Computed values

Fe2VSi [Fm-3m] by r²SCAN -> B0 208 GPa
MgHg2ZnTe4 [I-4] by r2SCAN+rVV10 -> B0 44 GPa
monoclinic Sn3GaBa2 [No. 8] by r²SCAN -> B0 38 GPa
cubic MgSr3O [No. 221] by r²SCAN -> B0 34 GPa
Li4BeCl6 [Cc] by r2SCAN+rVV10 -> B0 23 GPa
monoclinic Ni3Zn3Sb4O16 [No. 14] by r2SCAN+U -> B0 119 GPa
hexagonal Nd3NaTe4 [No. 194] by r2SCAN+rVV10 -> B0 44 GPa
cubic Mg4Te3S [No. 215] by r2SCAN+rVV10 -> B0 43 GPa
fcc Ir [Fm-3m] by r²SCAN -> B0 380 GPa [experiment: bulk modulus 371 GPa (fcc, 298 K, annealed)]
cubic MgS [No. 216] by r²SCAN -> B0 60 GPa [experiment: MgS (Fm-3m): bulk modulus 78.9 GPa (powder, high-pressure equation of state)]
monoclinic Ti4C3 [No. 12] by r²SCAN -> B0 202 GPa
Ti4GaC2 [Cmcm] by r²SCAN -> B0 179 GPa
hexagonal Sn3SrO4 [No. 190] by r²SCAN -> B0 44 GPa
tetragonal UEr4C4 [No. 87] by r²SCAN -> B0 112 GPa
Ba2IrGe [R3m] by r2SCAN+rVV10 -> B0 22 GPa
tetragonal BeHgSe2 [No. 122] by r2SCAN+rVV10 -> B0 66 GPa
monoclinic V12O29 [No. 6] by r2SCAN+U -> B0 72 GPa
monoclinic HfTe3 [No. 11] by r2SCAN+rVV10 -> B0 35 GPa [experiment: bulk modulus 45.3 GPa (295 K, high-pressure synchrotron powder diffraction)]
cubic Ga5La3O12 [No. 230] by r²SCAN -> B0 161 GPa
orthorhombic SnCa2O4 [No. 55] by r2SCAN+rVV10 -> B0 136 GPa [experiment: bulk modulus 125 GPa (orthorhombic Pb2PtO4-type, 300 K, high-pressure synchrotron powder XRD)]
6H-Ir2Ba3LiO9 by r²SCAN -> B0 89 GPa
ScWC2 [R-3m] by r²SCAN -> B0 270 GPa
tetragonal BeCdSe2 [No. 122] by r²SCAN -> B0 64 GPa
triclinic Ba6Na [No. 2] by r²SCAN -> B0 8 GPa